Calculated properties

BaNb7O9 (P4/mmm) (gap: HSE06, wavelength: 365, period: 100, width: 30, height: 150) was studied in PBEsol, with independent particles, where its real part of the film's complex refractive index at 365 nm equals 1.85 and its thin-film extinction coefficient (k) at λ = 365 nm equals 1.91. zinc-blende SiC was studied in r²SCAN+rVV10, where its cell volume per atom equals 10.3 A^3/atom. In the lab, SiC (F-43m) shows a volume of 10.35 Å³/atom (diffraction). BaIn2O4 (P63) was studied in hybrid DFT (HSE06), where its calculated bandgap equals 3.04 eV. In experiments on BaIn2O4 (monoclinic, P21/c), the band gap is 2.8 eV (powder, diffuse reflectance). HfAsTe (Immm) (temperature: 300) was studied in hybrid DFT (HSE06), where its τ_4ph⁻¹/τ_tot⁻¹ for heat-carrying phonons at room temperature (HSE06, Boltzmann equation) equals 5.9 % and its phonon mean free path at 50% cumulative lattice thermal conductivity at room temperature (BTE, HSE06) equals 44.3 nm. Ca2PN3 (Cmce) was studied in r²SCAN+U+rVV10, where its heat of formation equals -1.40 eV/atom. Within HSE06 without spin-orbit coupling, over all directions, Li2SbF5 (Cm) (carriers: electrons) is found to have an electron band mass of 1.35 m_0. NiSO4 (Cmcm) was studied in Boltzmann equation in the hybrid HSE06 (remark: without scattering by spins), where its ratio of largest to smallest principal lattice thermal conductivity at room temperature from the phonon Boltzmann equation at the HSE06 level equals 1.43, its smallest principal value of the lattice thermal conductivity tensor at room temperature (HSE06) equals 6.58 W m⁻¹ K⁻¹ and its HSE06-BTE ⟨κl⟩ at room temperature equals 7.89 W m⁻¹ K⁻¹. Within hybrid DFT (HSE06), InTe3 (Cmcm) is found to have a calculated bandgap of 0.00 eV.